formula & symmetry & system & method & remark & computed minimum direct band gap [eV] & experimental value \\
\hline
LuNbO₄ (lutetium niobium oxide) & P4̄m2 & at a pressure of 10 GPa & mBJ & - & 2.563 & - \\
ScGe₂SbTe₅ & P3m1 & -1% axial strain in the [112̄0] direction & rev-vdW-DF2 & - & 0.395 & - \\
CdZnSSe & P3m1 & biaxial ε∥ = -1%, (0001) plane & HSE06@PBE & - & 1.343 & Cd0.5Zn0.5S0.5Se0.5 (wurtzite, P63mc): band gap = 2.45 eV (film, 300 K, optical transmission) \\
Sn₂Ge₂Se₅S₃ & - & two-dimensional crystal, under an in-plane biaxial strain of +1.2% & LDA & - & 0.421 & - \\
Y₂TaNbO₈ (yttrium tantalum niobium oxide) & C2 & uniaxial strain ∥ [010]: +3%, transverse dimensions constant & PBE & - & 3.970 & - \\
Ga5AlN6 & R3 & -0.8% biaxial strain in the (0001) plane & HSE06@PBE & - & 3.619 & - \\
Zn₃S₂Te & P3m1 & - & HSE06 & - & 1.168 & - \\
Ba3ZrTi2O9 & Amm2 & - & LDA+U & doubtful & 2.473 & - \\
ordered Hf₀.₂₅Zr₀.₇₅O₂ & P4̄m2 & - & PBEsol & - & 4.097 & - \\
Rb₂PdCl₄ (rubidium palladium chloride) & P4/mmm & - & PBE & - & 1.571 & - \\
SnTiO₃ (tin titanium oxide) & R3̄ & - & PW91 & - & 1.933 & - \\
Ta₂O₅ (tantalum oxide) & Pmm2 & - & PBE0@PBE & - & 5.074 & Ta2O5 (Amm2): band gap = 4.0 eV (powder, diffuse reflectance) \\